{"compound": "PdCo8", "space_group": "I4/mmm", "method": "HSE06", "remark": "doubtful: the cell isn't fully relaxed", "net magnetization [μ_B/atom]": 1.8}
{"compound": "CrP", "space_group": "I41md", "system": "on the lattice of VP", "method": "LDA (VWN)", "net magnetization [μ_B/atom]": 0.0}
{"compound": "inverse Heusler Fe2CoSi", "space_group": "F-43m", "system": "+1.5% biaxial strain in the (001) plane", "method": "SCAN", "net magnetization [μ_B/atom]": 1.3, "observed": "unstrained Fe2CoSi (F-43m): saturation moment per atom 1.3 μB (polycrystal, 1.8 K, SQUID magnetometry)"}
{"compound": "Sc2NbVSi2", "space_group": "P-4m2", "method": "PBEsol", "remark": "doubtful", "net magnetization [μ_B/atom]": 0.1}